Calculated properties

According to PBEsol, at 300 K with vibrations, ordered Ba0.5Ca0.5Cl2 [C2/c, no. 15] has a V(300 K) from PBEsol including phonons of 29.90 A^3/atom.

According to PBEsol, at 300 K with vibrations, BaBe3O4 [P-62c, no. 190] has a V(300 K) from PBEsol including phonons of 10.85 A^3/atom.

According to PBEsol, at 300 K with vibrations, Rb2NiBr6 [Fm-3m, no. 225] has a V(300 K) from PBEsol including phonons of 30.46 A^3/atom.

According to PBEsol, at 300 K with vibrations, LuPa2Sc2Pt5 [Cmcm, no. 63] has a V(300 K) from PBEsol including phonons of 20.21 A^3/atom.

At the PBEsol, at 300 K with vibrations level, Tl2HgGeTe4 [I-42m, no. 121] shows a V(300 K) from PBEsol including phonons of 31.02 A^3/atom. When it is measured, the volume is 30.85 Å³/atom (175 K, diffraction).

According to PBEsol, at 300 K with vibrations, TaNiB [Pnma, no. 62] has a V(300 K) from PBEsol including phonons of 10.82 A^3/atom.

According to PBEsol, at 300 K with vibrations, Sc2NiPt [Fm-3m] has a V(300 K) from PBEsol including phonons of 16.56 A^3/atom.

At the PBEsol, at 300 K with vibrations level, Hf6Ti7B16 [Imm2, no. 44] shows a V(300 K) from PBEsol including phonons of 10.79 A^3/atom.

According to PBEsol, at 300 K with vibrations, USbS [P4/nmm, no. 129] has a V(300 K) from PBEsol including phonons of 22.14 A^3/atom.

At the PBEsol, at 300 K with vibrations level, Re2Co21B6 [Fm-3m, no. 225] shows a V(300 K) from PBEsol including phonons of 9.53 A^3/atom. In experiments on Re2Co21B6 (Fm-3m), the volume is 10.02 Å³/atom (diffraction).

At the PBEsol, at 300 K with vibrations level, Y2Ir5B4 [Fmmm] shows a V(300 K) from PBEsol including phonons of 13.65 A^3/atom.

At the PBEsol, at 300 K with vibrations level, U2Mo3Si4 [P21/c, no. 14] shows a V(300 K) from PBEsol including phonons of 16.32 A^3/atom.

According to PBEsol, at 300 K with vibrations, Na2CaZn3As4 [Imm2, no. 44] has a V(300 K) from PBEsol including phonons of 20.45 A^3/atom.

According to PBEsol, at 300 K with vibrations, Ca3Gd2Nb5N10 [R-3m] has a V(300 K) from PBEsol including phonons of 12.12 A^3/atom.

According to PBEsol, at 300 K with vibrations, ordered RaZr0.5Ti0.5O3 [Amm2, no. 38] has a V(300 K) from PBEsol including phonons of 14.49 A^3/atom.

According to PBEsol, at 300 K with vibrations, Th3NbInSn4 [Cmcm, no. 63] has a V(300 K) from PBEsol including phonons of 25.99 A^3/atom.

According to PBEsol, at 300 K with vibrations, V2CrBC2 [Cmcm, no. 63] has a V(300 K) from PBEsol including phonons of 8.66 A^3/atom.

At the PBEsol, at 300 K with vibrations level, M-type LuTaO4 shows a V(300 K) from PBEsol including phonons of 11.82 A^3/atom. When LuTaO4 (P2/c) is measured, the volume is 11.92 Å³/atom (diffraction).

According to PBEsol, at 300 K with vibrations, NaLuF4 [I41/amd, no. 141] has a V(300 K) from PBEsol including phonons of 12.94 A^3/atom.

According to PBEsol, at 300 K with vibrations, RbLiCd3S4 [R3m, no. 160] has a V(300 K) from PBEsol including phonons of 24.50 A^3/atom.

At the PBEsol, at 300 K with vibrations level, MgPtO3 [R-3, no. 148] shows a V(300 K) from PBEsol including phonons of 10.86 A^3/atom.

According to PBEsol, at 300 K with vibrations, CoAl3O6 [R3, no. 146] has a V(300 K) from PBEsol including phonons of 8.63 A^3/atom.

At the PBEsol, at 300 K with vibrations level, YB12 [Fm-3m, no. 225] shows a V(300 K) from PBEsol including phonons of 8.08 A^3/atom. When YB12 (Fm-3m) is measured, the volume is 8.11 Å³/atom (diffraction).

At the PBEsol, at 300 K with vibrations level, Tl2HgSnTe4 [I-42m, no. 121] shows a V(300 K) from PBEsol including phonons of 31.91 A^3/atom. Experimentally, it has a volume of 31.54 Å³/atom (175 K, diffraction).

At the PBEsol, at 300 K with vibrations level, SrAs2O6 [P-31m, no. 162] shows a V(300 K) from PBEsol including phonons of 12.60 A^3/atom.

At the PBEsol, at 300 K with vibrations level, ThHfN3 [Pbam, no. 55] shows a V(300 K) from PBEsol including phonons of 14.11 A^3/atom.

At the PBEsol, at 300 K with vibrations level, Th2Ir2In [P4/mbm, no. 127] shows a V(300 K) from PBEsol including phonons of 22.65 A^3/atom.

According to PBEsol, at 300 K with vibrations, LiScS2 [R-3m, no. 166] has a V(300 K) from PBEsol including phonons of 17.67 A^3/atom.

At the PBEsol, at 300 K with vibrations level, LaPd2Al3 [C2/m] shows a V(300 K) from PBEsol including phonons of 18.90 A^3/atom. When LaPd2Al3 (P6/mmm) is measured, the volume is 18.51 Å³/atom (diffraction).

At the PBEsol, at 300 K with vibrations level, orthorhombic LaTaO4 shows a V(300 K) from PBEsol including phonons of 13.58 A^3/atom. In experiments on it, the volume is 13.72 Å³/atom (diffraction).

According to PBEsol, at 300 K with vibrations, Li4B3N3Se2 [R32, no. 155] has a V(300 K) from PBEsol including phonons of 13.95 A^3/atom.